PET-OMat-S (machine-learned potential) gives GaAuPAs (space group Pmm2) a Hill shear modulus of 15.60 GPa, a Hill-averaged Young's modulus of 43.47 GPa, a polycrystalline Poisson's ratio ν (Hill average) of 0.394, an aggregate compressional wave velocity V<sub>P</sub> of 3.601 km/s, a S-wave velocity of the polycrystalline material of 1.509 km/s and a Debye temperature from elastic constants of 179.8 K. LDA gives Cs2Sn2Cl3Br3 (space group Cm) a Hill shear modulus of 10.66 GPa, a Hill-averaged Young's modulus of 28.34 GPa, a polycrystalline Poisson's ratio ν (Hill average) of 0.330, an aggregate compressional wave velocity V<sub>P</sub> of 3.185 km/s, a S-wave velocity of the polycrystalline material of 1.605 km/s and a Debye temperature from elastic constants of 165.2 K. PET-OMat-S (machine-learned potential) gives rock-salt InN (space group Fm-3m) a Hill shear modulus of 90.39 GPa, a Hill-averaged Young's modulus of 225.9 GPa, an elastic stiffness c11 of 232.4 GPa, an elastic stiffness c12 of 109.2 GPa, an elastic stiffness c44 of 116.9 GPa and a polycrystalline Poisson's ratio ν (Hill average) of 0.249. PET-MAD-S 1.6 (machine-learned potential) predicts that Al2AsSb (space group R3m) has a Hill shear modulus of 31.90 GPa, a Hill-averaged Young's modulus of 80.77 GPa, an elastic stiffness c11 of 103.2 GPa, an elastic stiffness c12 of 35.40 GPa, an elastic stiffness c13 of 30.75 GPa and an elastic stiffness c33 of 118.0 GPa. MACE-MPA-0 (machine-learned potential) gives TiSiO<sub>4</sub> (space group P2<sub>1</sub>) a Hill shear modulus of 19.89 GPa, a Hill-averaged Young's modulus of 39.80 GPa, a polycrystalline Poisson's ratio ν (Hill average) of 0.001, an aggregate compressional wave velocity V<sub>P</sub> of 4.303 km/s, a S-wave velocity of the polycrystalline material of 3.042 km/s and a Debye temperature from elastic constants of 374.5 K. EAM (force field) gives PdFe<sub>2</sub>Ti (space group P4mm) (remark: doubtful: it relaxed to a cell whose proportions differ from the given one's by over 8%) a Hill shear modulus of 40.67 GPa, a Hill-averaged Young's modulus of 111.5 GPa, an elastic stiffness c11 of 192.8 GPa, an elastic stiffness c12 of 136.4 GPa, an elastic stiffness c13 of 141.8 GPa and an elastic stiffness c33 of 136.9 GPa. PET-OMAD-S (machine-learned potential) gives In<sub>3</sub>Ag<sub>12</sub>Au (space group Pmmm) a Hill shear modulus of 29.11 GPa, a Hill-averaged Young's modulus of 79.84 GPa, a polycrystalline Poisson's ratio ν (Hill average) of 0.371, an aggregate compressional wave velocity V<sub>P</sub> of 3.607 km/s, a S-wave velocity of the polycrystalline material of 1.633 km/s and a Debye temperature from elastic constants of 211.3 K. Stillinger-Weber (force field) predicts that ordered Hg<sub>0.5</sub>Zn<sub>0.5</sub>S (space group P3m1) has a Hill shear modulus of 28.09 GPa, a Hill-averaged Young's modulus of 76.07 GPa, an elastic stiffness c11 of 130.3 GPa, an elastic stiffness c12 of 67.37 GPa, an elastic stiffness c13 of 63.93 GPa and an elastic stiffness c33 of 130.1 GPa. MACE-MPA-0 (machine-learned potential) gives Au<sub>2</sub>Ga<sub>2</sub>SbBi<sub>3</sub> (space group Pm) a Hill shear modulus of 10.84 GPa, a Hill-averaged Young's modulus of 29.57 GPa, a polycrystalline Poisson's ratio ν (Hill average) of 0.364, an aggregate compressional wave velocity V<sub>P</sub> of 2.250 km/s, a S-wave velocity of the polycrystalline material of 1.040 km/s and a Debye temperature from elastic constants of 116.9 K. MACE-MPA-0 (machine-learned potential) predicts that Si has a Hill shear modulus of 49.18 GPa, a Hill-averaged Young's modulus of 124.0 GPa, an elastic stiffness c11 of 127.3 GPa, an elastic stiffness c12 of 65.85 GPa, an elastic stiffness c44 of 67.39 GPa and a polycrystalline Poisson's ratio ν (Hill average) of 0.261. When it is measured, the shear modulus is 66.5 GPa, the Young's modulus is 165 GPa (single crystal, whisker), the C11 is 165.6 GPa (cubic, single crystal), the C12 is 64 GPa (single crystal, 300 K), the C44 is 79.62 GPa (cubic, single crystal, 298 K) and the Poisson's ratio is 0.23 (substrate). PET-OMat-S (machine-learned potential) predicts that ZrTi5N6 (space group C2/m) has a Hill shear modulus of 146.3 GPa and a Hill-averaged Young's modulus of 369.5 GPa. PBEsol gives GaSc<sub>2</sub>N<sub>3</sub> (space group P-6m2) a Hill shear modulus of 71.87 GPa, a Hill-averaged Young's modulus of 189.2 GPa, a polycrystalline Poisson's ratio ν (Hill average) of 0.317, an aggregate compressional wave velocity V<sub>P</sub> of 7.726 km/s and a S-wave velocity of the polycrystalline material of 4.003 km/s. PET-MAD-S 1.6 (machine-learned potential) predicts that ordered W<sub>0.25</sub>Mo<sub>0.75</sub>N (space group P-3m1) has a Hill shear modulus of 157.6 GPa, a Hill-averaged Young's modulus of 398.3 GPa, an elastic stiffness c11 of 460.6 GPa, an elastic stiffness c12 of 191.0 GPa, an elastic stiffness c13 of 162.3 GPa and an elastic stiffness c33 of 581.8 GPa. MACE-MPA-0 (machine-learned potential) gives BiNa<sub>2</sub>SbO<sub>6</sub> (space group R3) a Hill shear modulus of 55.64 GPa, a Hill-averaged Young's modulus of 142.8 GPa, an elastic stiffness c11 of 193.8 GPa, an elastic stiffness c12 of 70.71 GPa, an elastic stiffness c13 of 76.83 GPa and an elastic stiffness c33 of 154.4 GPa. PET-OMat-S (machine-learned potential) predicts that ZrGe<sub>4</sub>SiN<sub>8</sub> (space group C2/m) has a Hill shear modulus of 136.4 GPa and a Hill-averaged Young's modulus of 331.7 GPa. MACE-MPA-0+D3(BJ) (machine-learned potential) predicts that ordered Mg<sub>0.5</sub>Zn<sub>0.5</sub>Cl<sub>2</sub> (space group C2/m) has a Hill shear modulus of 16.40 GPa, a Hill-averaged Young's modulus of 41.73 GPa and a polycrystalline Poisson's ratio ν (Hill average) of 0.272. rVV10 predicts that PbSe (space group I4/mmm) has a Hill shear modulus of 27.37 GPa, a Hill-averaged Young's modulus of 69.18 GPa and a polycrystalline Poisson's ratio ν (Hill average) of 0.264. When PbSe (Fm-3m) is measured, the shear modulus is 25.3 GPa (300 K, ultrasonic pulse-echo) and the Poisson's ratio is 0.28. When PbSe (clausthalite, Fm-3m) is measured, the Young's modulus is 66.9 GPa. rigid-ion Morse (force field) gives Sn<sub>2</sub>Li<sub>2</sub>O<sub>5</sub> (space group Ccc2) a Hill shear modulus of 10.63 GPa, a Hill-averaged Young's modulus of 29.74 GPa, a polycrystalline Poisson's ratio ν (Hill average) of 0.399, an aggregate compressional wave velocity V<sub>P</sub> of 4.029 km/s, a S-wave velocity of the polycrystalline material of 1.652 km/s and a Debye temperature from elastic constants of 222.3 K. PET-OMat-S+D3(BJ) (machine-learned potential) gives VI<sub>2</sub> (space group P-3m1) a Hill shear modulus of 14.96 GPa, a Hill-averaged Young's modulus of 36.96 GPa, an elastic stiffness c11 of 66.13 GPa, an elastic stiffness c12 of 15.61 GPa, an elastic stiffness c13 of 10.25 GPa and an elastic stiffness c33 of 26.54 GPa. SevenNet-0 (machine-learned potential) predicts that Ca<sub>4</sub>As<sub>2</sub>S (space group P3m1) has a Hill shear modulus of 6.88 GPa, a Hill-averaged Young's modulus of 19.15 GPa, an elastic stiffness c11 of 40.14 GPa, an elastic stiffness c12 of 31.34 GPa, an elastic stiffness c13 of 20.65 GPa and an elastic stiffness c33 of 41.79 GPa. MACE-MPA-0 (machine-learned potential) predicts that Au<sub>3</sub>Be<sub>4</sub>In (space group R3) has a Hill shear modulus of 29.38 GPa, a Hill-averaged Young's modulus of 82.18 GPa, an elastic stiffness c11 of 170.8 GPa, an elastic stiffness c12 of 116.3 GPa, an elastic stiffness c13 of 117.1 GPa and an elastic stiffness c33 of 172.2 GPa. PBEsol gives GaIn<sub>5</sub>N<sub>6</sub> (space group P3m1) (remark: doubtful) a Hill shear modulus of 56.31 GPa, a Hill-averaged Young's modulus of 149.1 GPa, an elastic stiffness c11 of 217.5 GPa, an elastic stiffness c12 of 108.8 GPa, an elastic stiffness c13 of 91.52 GPa and an elastic stiffness c33 of 250.3 GPa. MACE-MPA-0 (machine-learned potential) predicts that MgAs<sub>2</sub>O<sub>6</sub> (space group Cmmm) has a Hill shear modulus of 93.32 GPa, a Hill-averaged Young's modulus of 230.8 GPa, an energy relative to the P42/mnm ordering of 34.32 meV/atom, a polycrystalline Poisson's ratio ν (Hill average) of 0.237, an aggregate compressional wave velocity V<sub>P</sub> of 7.428 km/s and a S-wave velocity of the polycrystalline material of 4.362 km/s. PBE predicts that t-HfO<sub>2</sub> has a Hill shear modulus of 58.36 GPa, a Hill-averaged Young's modulus of 158.3 GPa, an elastic stiffness c11 of 365.7 GPa, an elastic stiffness c12 of 229.2 GPa and an elastic stiffness c13 of 59.89 GPa. When HfO2 (P21/c) is measured, the shear modulus is 109.2 GPa (powder, sonic resonance at room temperature) and the Young's modulus is 283.6 GPa (powder, sonic resonance at room temperature). Stillinger-Weber (force field) gives zinc-blende ZnS (space group F-43m) a Hill shear modulus of 21.80 GPa, a Hill-averaged Young's modulus of 59.89 GPa, an elastic stiffness c11 of 104.4 GPa, an elastic stiffness c12 of 66.03 GPa, an elastic stiffness c44 of 23.76 GPa and a polycrystalline Poisson's ratio ν (Hill average) of 0.373. Experiment gives ZnS (F-43m) a shear modulus of 31.5 GPa (sphalerite, 298 K, isotropic average), a Young's modulus of 74.5 GPa (zinc blende), a C11 of 104.62 GPa (cubic, single crystal, 298 K, constant E), a C12 of 65 GPa (cubic, single crystal), a C44 of 46.1 GPa (zincblende, 300 K) and a Poisson's ratio of 0.31 (sphalerite, isotropic polycrystal average). PBEsol predicts that TaTe<sub>4</sub> (space group P4/mcc) has a Hill shear modulus of 20.74 GPa, a Hill-averaged Young's modulus of 52.84 GPa, an elastic stiffness c11 of 85.27 GPa, an elastic stiffness c12 of 21.00 GPa, an elastic stiffness c13 of 11.10 GPa and an elastic stiffness c33 of 93.10 GPa. SevenNet-l3i5 (machine-learned potential) gives PtPdSi2 (space group P21/m) a Hill shear modulus of 34.16 GPa and a Hill-averaged Young's modulus of 95.09 GPa. PET-OMat-S (machine-learned potential) gives NiCuCl<sub>4</sub> (space group Cmmm) (remark: doubtful: it relaxed to a cell whose proportions differ from the given one's by over 8%) a Hill shear modulus of 8.29 GPa, a Hill-averaged Young's modulus of 21.84 GPa, a polycrystalline Poisson's ratio ν (Hill average) of 0.317, an aggregate compressional wave velocity V<sub>P</sub> of 3.014 km/s, a S-wave velocity of the polycrystalline material of 1.560 km/s and a Debye temperature from elastic constants of 187.1 K. PET-OMAD-S (machine-learned potential) gives ordered Ge<sub>1.5</sub>Si<sub>1.5</sub>N<sub>4</sub> (space group C2) a Hill shear modulus of 119.0 GPa and a Hill-averaged Young's modulus of 302.8 GPa. SevenNet-l3i5 (machine-learned potential) predicts that VTaS<sub>2</sub> (space group R-3m) (remark: doubtful: it relaxed to a cell whose proportions differ from the given one's by over 8%) has a Hill shear modulus of 46.32 GPa, a Hill-averaged Young's modulus of 126.8 GPa, an elastic stiffness c11 of 244.8 GPa, an elastic stiffness c12 of 125.8 GPa, an elastic stiffness c13 of 129.2 GPa and an elastic stiffness c33 of 199.0 GPa. PBE gives SnO<sub>2</sub> (space group P3<sub>2</sub>21) a Hill shear modulus of 6.60 GPa, a Hill-averaged Young's modulus of 17.36 GPa, an elastic stiffness c11 of 20.19 GPa, an elastic stiffness c12 of 11.51 GPa and an elastic stiffness c13 of 9.83 GPa. Measurements on SnO2 (P42/mnm) find a Young's modulus of 262 GPa (single crystal, Voigt-Reuss-Hill average of ultrasonic elastic constants). Measurements on SnO2 (cassiterite (rutile structure), P42/mnm) find a shear modulus of 101.8 GPa (298 K, isotropic average). PBEsol predicts that ZrRbCsI<sub>6</sub> (space group F-43m) has a Hill shear modulus of 5.78 GPa, a Hill-averaged Young's modulus of 14.83 GPa, an elastic stiffness c11 of 16.46 GPa, an elastic stiffness c12 of 8.86 GPa and an elastic stiffness c44 of 7.65 GPa.